First-principles data

Experiment gives FeCo2Ge (Fm-3m) a = 5.743 Å (powder X-ray diffraction). We ran MS2 on Heusler FeCo2Ge and found that its lattice parameter along the a axis is 5.688 Å. When BeSiN2 (Pna21) is measured, the volume is 8.36 Å³/atom (diffraction). When orthorhombic BeSiN2 [Pna21] is calculated with DFT-HSE06, the V/N is 8 Å3/atom.